{"formula": "Li2TaNbO6", "sg": "R3", "case": "+1.6% biaxial strain in the (0001) plane, other dimensions held", "xc": "PBEsol0", "computed energy gap [eV]": 5.7}
{"formula": "InGa3PAs3", "sg": "Pmm2", "case": "+3% uniaxial strain along [010], other dimensions held", "xc": "HSE03", "computed direct band gap [eV]": 0.550}
{"formula": "HfSi3C4", "sg": "No. 156", "xc": "PET-OMAD-S (machine-learned potential)", "mean atomic volume [Å^3/atom]": 12}
{"formula": "Al2CoCu", "sg": "P4/mmm", "case": "+1.6% uniaxial strain along [110]", "xc": "MACE-MPA-0 (machine-learned potential)", "remark": "without LO-TO splitting", "highest-frequency Γ mode without LO–TO splitting [cm⁻¹]": 347}
{"formula": "cubic GeSe", "case": "(001)-plane biaxial strain: -1.5%", "xc": "AM05", "computed energy gap [eV]": 0.0, "measured": "unstrained GeSe (Pnma): band gap = 1.2 eV (optical)"}
{"formula": "rutile TiO2", "case": "(001)-plane biaxial strain: -0.5%", "xc": "GGA-PBEsol", "energy relative to the unstrained structure [meV per atom]": 0.723, "direction-averaged in-plane stress σip (positive for tension) [GPa]": -1.868}
{"formula": "FeCr2S4", "sg": "Fd-3m", "case": "+2.4% uniaxial strain along [110], other dimensions held", "xc": "SevenNet-0 (machine-learned potential)", "energy relative to the unstrained structure [meV per atom]": 1.581, "applied uniaxial stress (σ > 0 for tension) [GPa]": 1.236}
{"formula": "GeSi3C3Sn", "sg": "No. 156", "case": "uniaxial [11-20] strain of -0.8%", "xc": "GGA-PBE", "computed energy gap [eV]": 0.0}